Simulation summary

compound & symmetry & case & functional & remark & result & experimental value \\
\hline
SnSiC2 & P-4m2 & -0.8% uniaxial strain along [100] & PET-MAD-S 1.6 (machine-learned potential) & - & E(ε) − E(0) 0.932 meV atom⁻¹; axial stress under uniaxial loading (tensile positive) -2.813 GPa & - \\
zinc-blende ZnSe & F-43m & - & DFT (LDA) & - & calculated smallest direct gap 1.214 eV & band gap = 2.7 eV (p-type) \\
ordered NaCl$_{0.5}$Br$_{0.5}$ & No. 123 & - & revPBE & doubtful: it includes the strain energy of another functional's geometry & formation enthalpy -1.52 eV atom⁻¹ & - \\
SrIn$_{2}$As$_{2}$ & No. 194 & [11$\bar{2}$0] axis strained by -3.6%, remaining dimensions unchanged & DFT-PBEsol & - & minimum optical phonon frequency ω$_{min}$ at the Γ point (imaginary modes negative) 28.82 1/cm & - \\
α-tin monoxide & - & +1.6% (001) biaxial strain, out-of-plane dimension fixed & PBE+D3(BJ) & - & minimum optical phonon frequency ω$_{min}$ at the Γ point (imaginary modes negative) 107.0 1/cm & - \\
ordered Hg$_{0.25}$Zn$_{0.75}$S & No. 156 & - & B3LYP & - & calculated smallest direct gap 2.273 eV & - \\
PbRu$_{2}$ZrO$_{6}$ & No. 123 & - & DFT-PBEsol & - & spin polarization around the Fermi energy -40.66 %; largest local magnetic moment (spin contribution) 0.300 μ_B & - \\
Cu2MnGaTe4 & No. 82 & +0.8% isotropic strain within the (001) plane & DFT-PBEsol & - & D(E) averaged from about 0.2 eV below to about 0.2 eV above E$_{F}$ 0.307 states/eV per atom; spin polarization around the Fermi energy 98.92 %; largest local magnetic moment (spin contribution) 3.781 μ_B; E(ε) − E(0) 0.491 meV atom⁻¹; mean in-plane normal stress in the tension-positive convention 0.351 GPa & - \\
ordered MoS$_{1.5}$Se$_{0.5}$ & No. 11 & -1.2% equibiaxial strain in (001) & HSE06@PBE & - & calculated electronic band gap 1.34 eV & MoS1.5Se0.5 (alloy, P63/mmc): optical gap = 1.79 eV (1 layer, photoluminescence) \\
pyrochlore yttrium hafnate & No. 227 & +1% [110] uniaxial strain & DFT-PBE & - & density 7.383 g/cm³; mean NN distance 2.127 Å; smallest first-neighbour distance of yttrium 2.271 Å; longest Y–neighbour distance in the first coordination sphere 2.538 Å; mean ε$_{trans}$ -0.265 % & - \\
BN (boron nitride) & No. 194 & -1% equibiaxial strain in (0001) & GFN1-xTB (tight binding) & - & minimum optical phonon frequency ω$_{min}$ at the Γ point (imaginary modes negative) 16.62 1/cm & - \\
Rh$_{3}$Al & No. 187 & - & DFT-PBEsol & - & volume 13.6 Å3/atom & - \\
half-Heusler niobium iron antimonide & - & - & PBE+U & - & Poisson's ratio (Voigt–Reuss–Hill average) 0.296; aggregate compressional wave velocity V$_{P}$ 5.633 km/s; polycrystalline transverse sound velocity 3.030 km/s; Debye temperature from elastic constants 388.4 K & Debye temperature = 375 K (polycrystal, calorimetric, C/T vs T² fit below 11 K) \\
MnFe$_{3}$ & No. 123 & - & DFT-PBE & - & D(E) averaged from about 0.2 eV below to about 0.2 eV above E$_{F}$ 0.986 states/eV per atom; average electron speed at the Fermi level 2.554 10⁵ m/s; spin polarization around the Fermi energy 42.16 %; largest local magnetic moment (spin contribution) 2.196 μ_B & - \\
SnWS$_{2}$Se$_{2}$ & No. 156 & - & PBE+D3(BJ) & - & formation enthalpy -0.35 eV atom⁻¹ & - \\
ordered InP$_{0.5}$Sb$_{0.5}$ & No. 160 & - & DFT-PBEsol & - & cell parameter a 4.379 Å; c 21.58 Å; density 5.316 g/cm³; mean NN distance 2.619 Å & - \\